| Crystal | Symmetry | System | Theory | Remark | Volume per atom [Å^3/atom] | experiment |
|---|---|---|---|---|---|---|
| BaAgP | No. 194 | - | optB88-vdW | - | 26.7 | volume = 25.76 Å³/atom (diffraction) |
| CaCrF6 | No. 148 | - | PBEsol | doubtful | 15.8 | volume = 14.54 Å³/atom (diffraction) |
| cubic spinel zinc orthosilicate | - | - | r2SCAN+D3(BJ)-ATM | - | 9.6 | Zn2SiO4 (R-3): volume = 12.52 Å³/atom (diffraction) |
| In2B2PSb3 | P3m1 | - | PET-MAD-S 1.6 (machine-learned potential) | - | 23.4 | - |
| Ag6AsPS8 | Pm | -1.6% uniaxial strain along [100] | r²SCAN | - | 21.9 | - |
| TiW3 | No. 123 | - | OFR2 | - | 15.6 | - |
| ordered Zn0.25Hg0.75Te | No. 38 | - | N12 | - | 33.5 | - |
| Ag3Al | No. 187 | - | PBEsol | - | 16.3 | - |
| AgIn2NiBi2 | No. 22 | - | LDA | - | 21.5 | - |
| Nb2WAl | No. 225 | - | HSE06 | - | 16.7 | - |
| FrRb2I2Br | No. 8 | - | PET-MAD-S 1.6 (machine-learned potential) | - | 51.4 | - |
| SrAgBi | I41md | at 4 GPa | WC | - | 28.2 | SrAgBi (P63/mmc) at ambient pressure: volume = 29.10 Å³/atom (diffraction) |
| ordered Mg0.5Hg0.5S0.75Se0.25 | No. 160 | - | r²SCAN | - | 25.1 | - |
| HgGa2Se2 | No. 166 | - | LDA | doubtful: it relaxed to a cell whose proportions differ from the given one's by over 8% | 24.7 | - |
| AgAuCuVTe4 | No. 16 | - | HISS | - | 30.6 | - |
| PtAlGe | No. 216 | - | r²SCAN | - | 17.4 | - |
| NaLiCd3O4 | No. 8 | - | MACE-MPA-0 (machine-learned potential) | - | 14.9 | - |
| Au2GeSe2Te | No. 44 | - | PET-OMAD-S (machine-learned potential) | - | 26.4 | - |
| RbInO2 | No. 166 | under uniaxial strain of +1.5% in the [0001] direction | r2SCAN+rVV10 | - | 15.6 | - |
| cadmium orthosilicate | No. 121 | - | MACE-MPA-0+D3(BJ) (machine-learned potential) | - | 15.6 | - |
| Ga2AlBP4 | Amm2 | - | GFN1-xTB (tight binding) | - | 19.6 | - |
| Pb5Se4Te | R3m | - | PBEsol | - | 37.8 | - |
| ordered In0.5Al0.5P0.25As0.75 | No. 156 | +1.2% (10-10) biaxial strain | HSE06 | - | 25.3 | - |
| strontium metaphosphate | No. 162 | - | r2SCAN+D4 | - | 10.8 | SrP2O6 (P21/c): volume = 13.76 Å³/atom (diffraction) |